Calculated properties

Task: estimate the r2SCAN result for the (110) surface of BaPtGe3 (space group I4mm).
Answer: surface energy 0.82 J/m2

Task: estimate the r2SCAN result for BiPd7Sb16Sm8 (space group I-4m2, no. 119).
Answer: shear modulus 31 GPa and Young's modulus 83 GPa

Q: What does HSE06 with spin-orbit coupling where it matters, over all directions give for PX-phase PTO?
A: The mean electron effective mass is 1.41 m_e.

Q: What does r2SCAN give for crednerite CuMnO2?
A: The largest atomic moment is 3.26 μB, the magnetisation is 0.00 T and the lead of parallel spins over the best other order is -49 meV per magnetic atom.
When it is measured, the ordered moment is 3.03 μB (for Mn, 4 K, neutron powder diffraction).

Task: estimate the r2SCAN result for trigonal lithium hexafluorozirconate.
Answer: formation energy -3.69 eV/atom

Q: What does r2SCAN give for Tm4Ge3Si (space group Pmm2)?
A: The bulk modulus is 94 GPa.

Task: estimate the r2SCAN result for a neutral oxygen vacancy in LiO2Sm (space group P21/c, no. 14) (remark: 4f moments left out).
Answer: change of the net moment by a vacancy 0.00 μB

Q: What does r2SCAN0 give for BaHf7HgO16 (space group R3, no. 146)?
A: The volume is 12.5 Å³/atom.

Task: estimate the r2SCAN+rVV10 result for Tl2Cu2GeSe4 (space group Ibam).
Answer: volume 23.7 Å³/atom

Q: What does r2SCANh give for C8Ga24N24Si7Sn (space group Cm, no. 8)?
A: The computed band gap with spin-orbit coupling is 3.56 eV, the density is 5.64 g/cm³ and the energy above competing phases is 79 meV/atom.

Q: What does r2SCAN give for the (001) surface of ZnInAsSe (space group I212121)?
A: The surface energy is 0.63 J/m2.

Task: estimate the r2SCAN result for Ba4Bi3MgO12(411) (space group Im-3m, no. 229).
Answer: surface energy 0.87 J/m2

Q: What does r2SCAN give for Au3BaMg2(11-21) (space group P6/mmm, no. 191)?
A: The work function is 3.07 eV.

Task: estimate the r2SCAN result for Bi12NiO20 (space group I23, no. 197) (remark: the magnetic order is undecided).
Answer: net magnetic moment 0.12 μB/atom

Task: estimate the HSE06 result for Al(OH)3 (space group P212121).
Answer: formation energy -1.81 eV/atom
In experiments on Al2O3(H2O)3 (P21/c), the formation enthalpy is -618.2 kcal/mol (298 K).

Task: estimate the r2SCAN result for HfLaO6Sb (space group P312, no. 149).
Answer: formation energy -2.96 eV/atom